[PET-OMat-S (machine-learned potential)] monoclinic Ta3Ge2Si4 (space group C2), ε_[100] = -1%, uniaxial: V/N = 15.2 A^3/atom
[PET-MAD-S 1.6 (machine-learned potential)] orthorhombic SnSi3O8 (space group Cmmm): V/N = 8.8 A^3/atom
[DFT (r2SCAN)] BeSe (space group Fm-3m): V/N = 14.9 A^3/atom
[DFT (PBEsol)] orthorhombic LiAgCu intermetallic (space group Imma): V/N = 15.8 A^3/atom
[rev-vdW-DF2] ScBN2 (space group C2/m): V/N = 9.2 A^3/atom
[GFN1-xTB (tight binding)] monoclinic GaAl6NAs6 (space group Cm): V/N = 20.1 A^3/atom
[vdW-DF-cx] hexagonal HfSiC2 (space group P6_3mc): V/N = 13.2 A^3/atom
[SevenNet-l3i5 (machine-learned potential)] alpha-quartz germanium dioxide: V/N = 14.4 A^3/atom [experimental value: volume = 13.54 Å³/atom (298 K, diffraction)]
[DFT (r2SCAN)] monoclinic indium gallium aluminum arsenide (InGaAlAs3) (space group Cm): V/N = 24.5 A^3/atom
[DFT (LDA)] h-BN (space group P63/mmc), +1.5% biaxial strain in the (0001) plane: V/N = 9.0 A^3/atom [experimental value: unstrained BN (P63/mmc): volume = 9.04 Å³/atom (diffraction)]
[DFT (PBE)] orthorhombic MnFePdNi5 intermetallic (space group Amm2): V/N = 11.9 A^3/atom
[PBE+U] cubic bismuth chromium oxide (Bi2Cr2O7) (space group Fd-3m): V/N = 13.8 A^3/atom
[CHGNet 0.3.0 (machine-learned potential)] orthorhombic Pb2SnSeTe2 (space group Imm2), (010) in-plane biaxial strain of -1.6%: V/N = 32.4 A^3/atom
[DFT (r2SCAN)] tetragonal lead titanium tin oxide (PbTi2SnO6) (space group P4/mmm): V/N = 12.1 A^3/atom
[DFT (PBEsol)] orthorhombic MnFePt2 intermetallic (space group Pmmm): V/N = 13.6 A^3/atom
[PET-OMAD-S+D3(BJ) (machine-learned potential)] monoclinic magnesium mercury tin selenide (MgHg3Sn2Se8) (space group C2): V/N = 26.0 A^3/atom
[MACE-MPA-0+D3(BJ) (machine-learned potential)] SnSiO4 (space group C2): V/N = 17.7 A^3/atom
[CHGNet 0.3.0 (machine-learned potential)] tetragonal cesium silver fluoride (CsAgF3) (space group I4/mcm): V/N = 19.8 A^3/atom [experimental value: volume = 17.94 Å³/atom (diffraction)]
[SevenNet-0 (machine-learned potential)] orthorhombic Ir3Co5 intermetallic (space group Fmm2): V/N = 12.2 A^3/atom
[rVV10] InPbAsI2 (space group P-6m2): V/N = 42.3 A^3/atom
[vdW-DF2] monoclinic PdAg3Sn4 intermetallic (space group P2/m): V/N = 27.0 A^3/atom
[SCAN] 3R-copper scandium oxide: V/N = 12.7 A^3/atom [experimental value: volume = 12.75 Å³/atom (diffraction)]
[PET-MAD-S 1.6 (machine-learned potential)] wurtzite AlN (space group P63mc), at 3 GPa: V/N = 10.3 A^3/atom [experimental value: AlN (P63mc) at ambient pressure: volume = 10.43 Å³/atom (diffraction)]
[DFT (PBEsol)] NiTiO3 (space group R3c): V/N = 9.8 A^3/atom [experimental value: NiTiO3 (R-3): volume = 10.11 Å³/atom (diffraction)]